{"formula": "chalcopyrite BeGeN2", "case": "+1.6% (100) biaxial strain", "xc": "r2SCAN", "calculated E_gap [eV]": 3.53, "measured": "unstrained BeGeN2 (Pmc21): band gap = 4.9 eV (powder, diffuse reflectance)"}
{"formula": "tetragonal ordered In0.75Al0.25P", "sg": "No. 115", "xc": "WC", "remark": "doubtful: it includes the strain energy of another functional's geometry", "heat of formation [eV/atom]": -0.31}
{"formula": "cubic Ag-Al compound Ag3Al", "sg": "No. 221", "case": "lattice parameters set to Ag3In values", "xc": "r2SCAN", "calculated E_gap [eV]": 0.00}
{"formula": "rhombohedral rubidium lutetium bromide (Rb3LuBr6)", "sg": "No. 148", "xc": "PBEsol", "static relative permittivity": 6.1}
{"formula": "AgIn5", "sg": "P4/mmm", "xc": "MACE-MPA-0 (machine-learned potential)", "arithmetic mean of the Voigt and Reuss shear moduli [GPa]": 4.58, "polycrystalline Young's modulus (Hill) [GPa]": 13.19, "second-order elastic constant C11 [GPa]": 48.39, "second-order elastic constant C12 [GPa]": 31.46, "second-order elastic constant C13 [GPa]": 32.77, "second-order elastic constant C33 [GPa]": 41.70}
{"formula": "4H-SiC", "sg": "P63mc", "case": "+4.5% shear strain between [0001] and [1-100]", "xc": "PET-OMat-S (machine-learned potential)", "lowest zone-centre optic mode frequency (negative when imaginary) [cm-1]": 189.6}
{"formula": "tetragonal Ag-Cu-Al compound Ag4CuAl5", "sg": "No. 123", "xc": "PET-OMat-S (machine-learned potential)", "second-order elastic constant C44 [GPa]": 4.16, "ν_H": 0.426}
{"formula": "trigonal ordered Hg0.125Zn0.875S", "sg": "No. 156", "xc": "PBEsol", "remark": "doubtful", "mean high-frequency relative permittivity": 6.566, "mean κ_lat (T = 300 K) [W/m-K]": 5.234, "phonon thermal conductivity κ_ph in the plane normal to c at room temperature [W/m-K]": 6.749, "c-axis lattice thermal conductivity at room temperature [W/m-K]": 2.203, "average lattice thermal conductivity of the isotopically pure crystal at room temperature [W/m-K]": 5.599, "mean long-wavelength refractive index": 2.562}